{"compound": "monoclinic zinc diarsenide", "system": "(0 0 1) surface plane, slab thickness = 11.7 Å", "method": "HSE06", "calculated minimum direct band gap [eV]": 0.757, "expt.": "bulk ZnAs2 (P21/c): band gap 0.9 eV (298 K)"}
{"compound": "LiTlHgTe2", "space_group": "C2/m", "system": "(001) surface, 9.1 Å film", "method": "N12", "calculated minimum direct band gap [eV]": 1.333}
{"compound": "InSbSe3", "space_group": "Cmc21", "method": "rVV10", "calculated minimum direct band gap [eV]": 0.793, "expt.": "InSbSe3 (Pnma): band gap 0.92 eV (optical measurement)"}
{"compound": "wurtzite-stannite copper cadmium germanium selenide", "system": "(1 1 0) surface plane, slab thickness = 10.4 Å", "method": "HSE06", "calculated minimum direct band gap [eV]": 1.719, "expt.": "bulk Cu2CdGeSe4 (wurtz-stannite, Pmn21): band gap 1.2 eV (300 K, direct)"}
{"compound": "scandium orthoaluminate perovskite", "space_group": "#62", "system": "(1 0 0) surface plane, slab thickness = 5.2 Å", "method": "LDA", "calculated minimum direct band gap [eV]": 3.057}
{"compound": "La2WN4", "space_group": "Fddd", "method": "HISS", "calculated minimum direct band gap [eV]": 3.086}
{"compound": "rhombohedral Sr2AsCl", "space_group": "#166", "system": "(11-20) surface plane, slab thickness = 6.7 Å", "method": "HSE06", "calculated minimum direct band gap [eV]": 0.982}
{"compound": "cubic Fr2PdBr6", "space_group": "#225", "system": "(1 1 1) surface plane, slab thickness = 6.2 Å", "method": "HSE06", "calculated minimum direct band gap [eV]": 2.209}
{"compound": "triclinic ZrSe2Br2", "space_group": "#2", "system": "ultrathin sheet, layer number N = 1", "method": "SCAN+rVV10", "calculated minimum direct band gap [eV]": 1.771}
{"compound": "monoclinic WMoSe2Te2", "space_group": "#8", "system": "ultrathin sheet, layer number N = 1", "method": "evGW0@PBEsol", "calculated minimum direct band gap [eV]": 1.999}
{"compound": "triclinic Ba2Se3", "space_group": "#2", "system": "(0 1 0) surface plane, slab thickness = 9.8 Å", "method": "HISS", "calculated minimum direct band gap [eV]": 3.189}
{"compound": "monoclinic K2HOBr", "space_group": "#11", "system": "(1 0 0) surface plane, slab thickness = 19.0 Å", "method": "r2SCAN", "calculated minimum direct band gap [eV]": 4.061}
{"compound": "Sn2HfF8", "space_group": "C2/m", "system": "sheet, 1 layer", "method": "HSE06", "calculated minimum direct band gap [eV]": 6.147}
{"compound": "monoclinic BiGaO3", "space_group": "#14", "system": "(0 0 1) surface plane, slab thickness = 11.3 Å", "method": "HISS+SOC", "calculated minimum direct band gap [eV]": 4.464}
{"compound": "marrite (AgPbAsS3)", "system": "(0 0 1) surface plane, slab thickness = 10.8 Å", "method": "r2SCAN", "calculated minimum direct band gap [eV]": 1.954}
{"compound": "Sr2Zr3O8", "space_group": "C2/m", "method": "HISS", "calculated minimum direct band gap [eV]": 6.599, "direction-averaged hole mass mh (harmonic mean) [m₀]": 2.065}
{"compound": "SrTeF6", "space_group": "C2/m", "system": "(100) surface, 8.9 Å film", "method": "HISS+SOC", "calculated minimum direct band gap [eV]": 6.954}
{"compound": "monoclinic CaLaAgTe3", "space_group": "#11", "method": "HSE06", "calculated minimum direct band gap [eV]": 1.366, "direction-averaged hole mass mh (harmonic mean) [m₀]": 0.375}
{"compound": "wolframite indium orthotantalate", "space_group": "#13", "system": "(0 0 1) surface plane, slab thickness = 7.8 Å", "method": "HSEsol", "calculated minimum direct band gap [eV]": 4.224}
{"compound": "cotunnite HfO2", "space_group": "Pnma", "method": "HSE06", "calculated minimum direct band gap [eV]": 5.012, "expt.": "HfO2 (phase not stated): smallest direct gap 5.9 eV"}
{"compound": "Hf2Zr3Se10", "space_group": "C2/m", "system": "sheet, 1 layer", "method": "TASK", "calculated minimum direct band gap [eV]": 1.327}
{"compound": "TaMoReS6", "space_group": "Cm", "system": "sheet, 1 layer", "method": "HSE06+D3", "calculated minimum direct band gap [eV]": 1.821}
{"compound": "hexagonal KPbP", "space_group": "#186", "system": "(11-20) surface plane, slab thickness = 8.3 Å", "method": "PBEsol", "calculated minimum direct band gap [eV]": 0.485}
{"compound": "Li2O", "space_group": "P42/mnm", "method": "GW (G₀W₀@PBEsol)", "calculated minimum direct band gap [eV]": 5.409}
{"compound": "rhombohedral gallium(II) telluride", "space_group": "#166", "system": "ultrathin sheet, N = 2 layers", "method": "r2SCAN+D3(BJ)", "calculated minimum direct band gap [eV]": 1.578, "expt.": "GaTe (P63/mmc): smallest direct gap 1.45 eV (film, optical transmission)"}
{"compound": "monoclinic InGa5N6", "space_group": "#5", "system": "(1 0 0) surface plane, slab thickness = 4.9 Å", "method": "TASK", "calculated minimum direct band gap [eV]": 2.257}
{"compound": "orthorhombic ordered Mg0.5Zn0.5S", "space_group": "#62", "system": "(0 1 0) surface plane, slab thickness = 7.3 Å", "method": "LDA", "remark": "doubtful: the cells may differ in a second way, such as a distortion that only some of them made, so their differences needn't come from the stated change", "calculated minimum direct band gap [eV]": 2.678}
{"compound": "orthorhombic CsRbTlSb", "space_group": "#44", "method": "MS-B86bl", "remark": "doubtful: the gap is so narrow that the bands may be crossed or inverted", "calculated minimum direct band gap [eV]": 0.782}
{"compound": "monoclinic ScSbO4", "space_group": "#14", "method": "HSE06", "calculated minimum direct band gap [eV]": 4.177, "direction-averaged hole mass mh (harmonic mean) [m₀]": 1.748}
{"compound": "orthorhombic ordered InP0.5Sb0.5", "space_group": "#46", "system": "(1 0 0) surface plane, slab thickness = 10.9 Å", "method": "HSE06", "calculated minimum direct band gap [eV]": 1.158}
{"compound": "cubic HfFeRhAl", "space_group": "#216", "method": "HSE06", "remark": "doubtful", "calculated minimum direct band gap [eV]": 1.103}
{"compound": "InP", "space_group": "P42/mnm", "method": "HSE06", "calculated minimum direct band gap [eV]": 1.509, "expt.": "InP (zinc-blende, F-43m): band gap 1.29 eV"}